First-principles data

Formula	Symmetry	Case	Theory	Remark	Result	measured
gold	Fm-3m	uniaxially strained by +3% along [110]	revTPSS	-	near-Fermi-level density of states (DOS, window half-width ≈ 0.2 eV) 0.285 states/eV per atom; mean Fermi speed 13.47 10⁵ m/s; polarization-averaged intraband plasma energy 8.856 eV; orientation-averaged ρλ product 8.569 10⁻¹⁶ Ω m²	unstrained Au (Fm-3m): plasma energy 9.03 eV (Drude fit by eye to infrared optical constants)
Ta2Nb2Ru	I4/mmm	-	BLYP	-	E_f -0.2 eV/atom	-
KLaO2	P6_3/mmc	-	HSE06	-	calculated band gap 5.3 eV	-
ordered ZrS0.5Se1.5	Pm	-	rev-vdW-DF2	-	calculated band gap 0.4 eV	-
ordered Cd0.5Hg0.5S0.5Te0.5	Cm	applied [010]–[001] shear of +3.6%	PET-OMAD-S (machine-learned potential)	-	energy relative to the unstrained structure 1.734 meV atom⁻¹; stress in shear 0.528 GPa	-
wurtzite BAs	P63mc	-4.5% uniaxial strain along [0001]	WC	-	volume per atom 13 A^3/atom	unstrained BAs (F-43m): volume 13.63 Å³/atom (diffraction)
barium sulphite	P2_1/m	-	PET-OMAD-S (machine-learned potential)	without LO-TO splitting	highest-frequency Γ mode without LO–TO splitting 927 cm^-1	-
SrTiPt2Ga	I-4m2	-	vdW-DF3-opt1	-	calculated band gap 0.0 eV	-
La2CP3	Imm2	on the lattice of La2B3C	PBEsol	without LO-TO splitting	highest-frequency Γ mode without LO–TO splitting 1154 cm^-1	-
brownmillerite-type Sr2In2O5	-	+2% [001] uniaxial strain, lateral dimensions fixed	LMBJ	-	calculated lowest direct band-gap energy E_dir 2.905 eV	-
ordered BeZnTe0.5Se1.5	Pm	+2% (100) biaxial strain, out-of-plane dimension fixed	HSE12	-	calculated band gap 2.6 eV	-
Sn3S2BrCl	Cm	-	PBEsol	without LO-TO splitting	highest-frequency Γ mode without LO–TO splitting 240 cm^-1	-
GaAlBP3	P3m1	-0.75% (0001) biaxial strain	r²SCAN	-	(0001) out-of-plane strain 0.294 %	-
ordered Sn0.5Ge0.5	P-6m2	-	PET-OMat-S (machine-learned potential)	-	volume per atom 30 A^3/atom	-
CaZnIn	I4/mmm	-	PBEsol	-	basal-plane ρλ 15.17 10⁻¹⁶ Ω m²; product of resistivity and electron mean free path along the c direction 22.09 10⁻¹⁶ Ω m²; Hill-averaged Poisson ratio 0.249; polycrystalline longitudinal elastic wave velocity vl 3.886 km s⁻¹; transverse acoustic velocity vT in polycrystalline form 2.247 km s⁻¹; Debye temperature derived from elastic moduli 256.6 K	-
BaCaMgTe3	Cmcm	-	PET-OMat-S (machine-learned potential)	-	E_f -1.4 eV/atom	-